alpha-Li2IrO3 (C2/m)
functional: GGA-PBE
unit-cell edge length a: 5.347 Å
b: 8.495 Å
c-axis length: 5.225 Å
lattice angle β: 110.71 °
measured: a = 5.175, b = 8.936, c = 5.119 Å (single crystal, 295 K, single-crystal X-ray diffraction, on the paper's own axes)

Li2B4O7 (I41cd)
functional: r²SCAN
unit-cell edge length a: 9.443 Å
c-axis length: 10.471 Å
measured: a = 9.47, c = 10.26 Å (tetragonal)

K2CuNbS4 (Fddd)
functional: GGA-PBEsol
unit-cell edge length a: 5.491 Å
b: 12.991 Å
c-axis length: 22.871 Å
measured: a = 5.585, b = 13.132, c = 23.126 Å (diffraction, on the paper's own axes)

Cs3Bi2I6Cl3 (P-3m1)
functional: HSE06+D3
unit-cell edge length a: 8.154 Å
c-axis length: 9.834 Å
measured: a = 8.244, c = 10.034 Å (trigonal layered <111> halide perovskite, 300 K, synchrotron powder XRD refinement)

CsAg5Te3 (P4_2/mnm)
functional: GGA-PBE
unit-cell edge length a: 14.888 Å
c-axis length: 4.644 Å
measured: a = 14.672, c = 4.601 Å (diffraction)

GaCl3 (C2/m)
functional: AM05
remark: it relaxed far from the starting structure
unit-cell edge length a: 15.958 Å
b: 10.029 Å
c-axis length: 9.418 Å
lattice angle β: 133.01 °

YNiAl2 (Cmcm)
functional: revPBE+D3
unit-cell edge length a: 4.020 Å
b: 10.008 Å
c-axis length: 6.759 Å

Co2B (I4/mcm)
functional: PBE+D3
unit-cell edge length a: 4.912 Å
c-axis length: 4.201 Å
measured: a = 5.016, c = 4.22 Å (diffraction)

SeO2 (P4_2/mbc)
functional: MS2
unit-cell edge length a: 8.428 Å
c-axis length: 5.082 Å
measured: a = 8.35, c = 5.08 Å (selenolite, 299 K, X-ray diffraction)

Heusler Ru2MnGe
functional: MS2
unit-cell edge length a: 5.936 Å
measured: a = 5.985 Å (L21, 298 K)

TbFeO3 (Pnma)
functional: r2SCAN+U
unit-cell edge length a: 5.609 Å
b: 7.638 Å
c-axis length: 5.297 Å
measured: a = 5.598, b = 7.642, c = 5.329 Å (powder XRD, on the paper's own axes)

CuH (P6_3mc)
functional: LAK
unit-cell edge length a: 2.890 Å
c-axis length: 4.648 Å
measured: a = 2.893, c = 4.614 Å (wurtzite)

Ni3P (I-4)
functional: optB86b-vdW
unit-cell edge length a: 8.914 Å
c-axis length: 4.351 Å
measured: a = 8.956, c = 4.389 Å (Ni3P type, annealed at 700 C, multiphase sample, XRD)

Sr(N3)2 (Fddd)
functional: revPBE+D3
unit-cell edge length a: 6.221 Å
b: 11.633 Å
c-axis length: 11.867 Å
measured: a = 6.12, b = 11.546, c = 11.826 Å (single crystal, single-crystal X-ray diffraction, on the paper's own axes)

ZrSeS (P3m1)
functional: GGA-PBE
unit-cell edge length a: 3.742 Å
c-axis length: 6.861 Å

Cs2PdSe8 (I4_1/acd)
functional: MS2
unit-cell edge length a: 15.166 Å
c-axis length: 13.219 Å

KV2O4(IO3)3 (Ima2)
functional: optB86b-vdW
unit-cell edge length a: 13.836 Å
b: 10.202 Å
c-axis length: 7.895 Å
measured: a = 14.136, b = 10.201, c = 8.064 Å (293 K, diffraction, on the paper's own axes)

spinel HgIn2S4
functional: vdW-DF2
unit-cell edge length a: 11.366 Å
measured: a = 10.812 Å

Li2In2SiS6 (Cc)
functional: rev-vdW-DF2
unit-cell edge length a: 12.126 Å
b: 7.005 Å
c-axis length: 12.117 Å
lattice angle β: 110.33 °
measured: a = 12.074, b = 7.022, c = 12.08 Å (single crystal, 296 K, single-crystal diffraction, on the paper's own axes)

KVO3 (Pbcm)
functional: GGA-PBEsol
unit-cell edge length a: 5.175 Å
b: 10.643 Å
c-axis length: 5.669 Å
measured: a = 5.176, b = 10.794, c = 5.68 Å (diffraction, on the paper's own axes)

orthorhombic perovskite NdGaO3
functional: r2SCANh
unit-cell edge length a: 5.500 Å
b: 7.699 Å
c-axis length: 5.421 Å
measured: a = 3.851 Å (perovskite, pseudocubic one-formula cell, on the paper's own axes)

Pd2In3 (P-3m1)
functional: GGA-PBEsol
unit-cell edge length a: 4.522 Å
c-axis length: 5.531 Å
measured: a = 4.53, c = 5.5 Å (D5_13 type)

rock salt RbF (Fm-3m)
functional: r²SCAN
unit-cell edge length a: 5.660 Å
measured: a = 5.63 Å (NaCl structure, x-ray diffraction)

LiBH4 (Pnma)
functional: BEEF-vdW
unit-cell edge length a: 7.154 Å
b: 4.469 Å
c-axis length: 6.673 Å

Hg3AsS4Cl (P63mc)
functional: r²SCAN
unit-cell edge length a: 7.520 Å
measured: a = 7.451, c = 9.003 Å (hexagonal)

LiAlSi2O6 (C2/c)
functional: revPBE
unit-cell edge length a: 9.708 Å
b: 8.544 Å
c-axis length: 5.307 Å
lattice angle β: 110.77 °
measured: a = 5.22, b = 8.395, c = 9.099 Å (monoclinic pyroxene (alpha-spodumene), single crystal, 294 K, I2/a setting, single-crystal X-ray diffraction, on the paper's own axes)

Zn3In2S6 (P3m1)
functional: BLYP
unit-cell edge length a: 3.987 Å
c-axis length: 19.001 Å
measured: a = 3.87, c = 18.9 Å (X-ray diffraction)

orthorhombic TbMnO3
functional: SCAN
unit-cell edge length a: 5.819 Å
b: 7.368 Å
c-axis length: 5.249 Å
measured: a = 5.856, b = 7.401, c = 5.302 Å (diffraction, on the paper's own axes)

KEuGeS4 (P2_1)
functional: GGA-PBEsol
unit-cell edge length a: 6.590 Å
b: 6.507 Å
c-axis length: 8.667 Å
lattice angle β: 107.68 °

mcconnellite (CuCrO2)
functional: rVV10
unit-cell edge length a: 2.982 Å
c-axis length: 17.424 Å
measured: a = 2.983, c = 17.16 Å (mcconnellite, delafossite type)

kesterite Cu2ZnSnS4
functional: r²SCAN
unit-cell edge length a: 5.417 Å
c-axis length: 10.832 Å
measured: a = 5.434, c = 10.868 Å (kesterite, powder, X-ray diffraction)

CoGa3 (P4_2/mnm)
functional: vdW-DF3-opt2
unit-cell edge length a: 6.229 Å
c-axis length: 6.436 Å
measured: a = 6.26, c = 6.48 Å (CoGa3 type, tP16)